Computed values

Formula	Symmetry	measured	Theory	Remark	Result
Be₂GeO₄	R3̄, No. 148	-	HSE06 hybrid DFT	-	computed E_g (direct) 6.22 eV; computed E_gap with SO coupling 6.22 eV
Tl₃NbSe₃S	R3m, No. 160	-	HSE06 hybrid DFT	-	computed E_g (direct) 2.50 eV; computed E_gap with SO coupling 2.16 eV; computed E_g^dir (with SOC) 2.31 eV
Na₂NiVF₇	Imma, No. 74	-	r²SCAN+U	-	computed E_g (direct) 1.80 eV
Ba2CuPuO6	I4/m	-	HSE06 hybrid DFT	-	computed E_g (direct) 2.83 eV; computed E_gap with SO coupling 2.69 eV
KNbOCl₄	C2, No. 5	-	HSE06 hybrid DFT	-	computed E_g (direct) 3.69 eV; computed E_gap with SO coupling 3.67 eV
ZrRhCuSn	F4̄3m, No. 216	-	HSE06 hybrid DFT	-	computed E_g (direct) 1.47 eV; computed E_gap with SO coupling 0.17 eV; computed E_g^dir (with SOC) 1.43 eV
Y₂H₂Br₃Cl	P3m1, No. 156	-	r²SCAN+rVV10	-	computed E_g (direct) 4.21 eV
C14H10BrN3O3S	P-1	-	HSE06 hybrid DFT	-	computed E_g (direct) 2.62 eV; computed E_gap with SO coupling 2.57 eV
Ag₃PS₃	R3c, No. 161	-	HSE06 hybrid DFT	-	computed E_g (direct) 2.59 eV; computed E_gap with SO coupling 2.06 eV
PuCl₄F	I4/m, No. 87	-	HSE06 hybrid DFT	-	computed E_g (direct) 2.19 eV
TmNpO4	R-3m	-	HSE06 hybrid DFT	4f levels left out	computed E_g (direct) 2.87 eV
CdGaON	Pca2₁, No. 29	-	GW (G0W0@r²SCAN)	-	computed E_g (direct) 1.80 eV; renormalisation factor Z at the valence-band maximum 0.75; Z_CBM 0.80; computed E_g^dir (with SOC) 1.80 eV
LiCa₂CoH₆	Fm3̄m, No. 225	-	HSE06 hybrid DFT	-	computed E_g (direct) 2.11 eV
Cs2KCoCl6	Immm	-	HSE06 hybrid DFT	-	computed E_g (direct) 2.34 eV
Bi3AsTe3	P21/m	-	HSE06 hybrid DFT	-	computed E_g (direct) 0.50 eV; computed E_gap with SO coupling 0.00 eV
Rb2KCd2Cl7	I4/mmm	-	HSE06 hybrid DFT	-	computed E_g (direct) 4.56 eV; computed E_gap with SO coupling 3.92 eV
SrIn2Se4	I422	-	HSE06 hybrid DFT	-	computed E_g (direct) 2.70 eV; computed E_gap with SO coupling 2.58 eV
RbBO₂	R3̄c, No. 167	-	GW (G0W0@r²SCAN)	-	computed E_g (direct) 7.31 eV; renormalisation factor Z at the valence-band maximum 0.80; Z_CBM 0.88; computed E_gap with SO coupling 7.31 eV; computed E_g^dir (with SOC) 7.31 eV
NaMnInBr4	P21/m	-	HSE06 hybrid DFT	-	computed E_g (direct) 3.98 eV
TlCoCrCl6	C2	-	HSE06 hybrid DFT	-	computed E_g (direct) 3.48 eV; computed E_gap with SO coupling 3.00 eV
BeO	P63/m	BeO (P63mc): band gap 10.6 eV; BeO (wurtzite, P63mc): band gap 10.6 eV	HSE06 hybrid DFT	-	computed E_g (direct) 8.34 eV; computed E_gap with SO coupling 8.31 eV
ZnIn₂Te₄	P4̄2m, No. 111	ZnIn2Te4 (phase not stated): smallest direct gap 1.9 eV (85 K, unpolarized, reflection), band gap 1.35 eV (300 K, indirect, unpolarized reflection)	HSE06 hybrid DFT	-	computed E_g (direct) 1.53 eV; computed E_gap with SO coupling 1.22 eV; computed E_g^dir (with SOC) 1.22 eV
KPbVO₅	C2/c, No. 15	-	r2SCAN meta-GGA	-	computed E_g (direct) 1.91 eV; computed E_gap with SO coupling 1.79 eV
Rb3Mg2MnCl9	P-3m1	-	HSE06 hybrid DFT	-	computed E_g (direct) 5.37 eV